In the lab, BaCu2GeS4 (P3121) shows a band gap of 2.49 eV (UV-vis diffuse reflectance).
Q: What does r2SCAN give for BaCu2GeS4 in I-42m?
A: The computed bandgap is 1.1 eV.

Q: What does HSE06 give for tetragonal ordered Cs0.5K0.5NaSe in P4mm, No. 99?
A: The computed bandgap is 2.9 eV.

Task: estimate the HSE06 result for triclinic C14H16 in P-1, No. 2.
Answer: computed bandgap 5.4 eV

Task: estimate the HSE06 result for monoclinic CuHgMn2O6 in C2/m, No. 12.
Answer: computed bandgap 2.3 eV

Q: What does r2SCAN give for tetragonal MgAl8 in I4/mmm, No. 139?
A: The computed bandgap is 0.0 eV.

Q: What does r2SCAN give for Pt3Si in P21/m?
A: The computed bandgap is 0.0 eV.

Task: estimate the r2SCAN result for La2Au3InGe4 in P-4m2.
Answer: computed bandgap 0.0 eV

Task: estimate the HSE06 result for monoclinic YCrF6 in C2/m, No. 12.
Answer: computed bandgap 5.8 eV

Q: What does r2SCAN give for monoclinic YPtSi3 in P2/m, No. 10?
A: The computed bandgap is 0.0 eV.

Q: What does r2SCAN give for tetragonal Ca2Pt4Al3Si in P-4m2, No. 115?
A: The computed bandgap is 0.0 eV.

Q: What does HSE06 give for triclinic C10H7BrClNO in P-1, No. 2?
A: The computed bandgap is 3.5 eV.

Task: estimate the r2SCAN+rVV10 result for rhombohedral CsUSe2 in R-3m, No. 166.
Answer: computed bandgap 0.0 eV

Task: estimate the HSE06 result for monoclinic Na3LuF7 in Cm, No. 8.
Answer: computed bandgap 0.0 eV

Q: What does r2SCAN give for rhombohedral CsTc(PO4)2 in R-3, No. 148?
A: The computed bandgap is 0.0 eV.

Task: estimate the HSE06 result for orthorhombic Sr2PaS4 in Pbam, No. 55.
Answer: computed bandgap 2.2 eV

Q: What does HSE06 give for cubic Ba4CeV3O12 in Im-3m, No. 229?
A: The computed bandgap is 2.4 eV.

Q: What does r2SCAN give for hexagonal DyZnAl in P6_3/mmc, No. 194 (remark: 4f levels left out)?
A: The computed bandgap is 0.0 eV.

Q: What does HSE06 give for Sc6SiTe3S2 in C2/m?
A: The computed bandgap is 0.0 eV.

Q: What does r2SCAN+U give for orthorhombic CoRuIr2O8 in Cmmm, No. 65?
A: The computed bandgap is 0.0 eV.

Task: estimate the HSE06 result for monoclinic Na2GeS3 in P2_1/c, No. 14.
Answer: computed bandgap 3.6 eV

Task: estimate the HSE06 result for LiPuCl6 in P-31m.
Answer: computed bandgap 2.0 eV

Q: What does r2SCAN give for orthorhombic Sr4CrN4 in Pnma, No. 62?
A: The computed bandgap is 1.3 eV.

Task: estimate the r2SCAN result for tetragonal Ti2PtIn in P4/mmm, No. 123.
Answer: computed bandgap 0.0 eV

Task: estimate the r2SCAN result for tetragonal LaMg4Ni2 in P4_2/mnm, No. 136.
Answer: computed bandgap 0.0 eV